compound	space group	case	theory	remark	calculated band gap [eV]	expt.
Ba2CrO3F	P4/nmm	-	HSE06	-	3.48	-
PbGe$_{2}$F$_{6}$(010)	No. 12	6.9 Å thick film	HSE06	doubtful: the cells may differ in a second way, such as a distortion that only some of them made, so their differences needn't come from the stated change	5.67	-
Ir$_{2}$PdGa$_{3}$(110)	No. 123	4.1 Å thick film	HISS	-	0.00	-
Sc$_{6}$SiS$_{5}$(010)	No. 12	11.0 Å thick film	r2SCAN	-	0.00	-
ZnSnO3	Pnc2	-	HSE06	-	2.75	ZnSnO3 (R-3): band gap 3.7 eV (powder, optical absorption)
rubidium strontium chloride (RbSrCl3)	Pnma	(001) facet, 7.6 Å thin film	HISS	-	6.42	-
VCo$_{3}$Ni$_{4}$(100)	No. 139	5.2 Å thick film	PBEsol	doubtful	0.00	-
Hf$_{4}$RuRh$_{3}$(100)	No. 139	4.5 Å thick film	HSE06	-	0.00	-
La3Pt2CuIn3	P-62m	(10-10) surface, 20.0 Å film	HSE06	-	0.00	-
Sc$_{2}$RuZn$_{2}$(101)	No. 139	6.3 Å thick film	HSE06	-	0.00	-
CaZnSiGeN4	I-4	-	LDA	-	2.63	-
PuZn$_{2}$	No. 227	-	LDA+SOC	-	0.00	-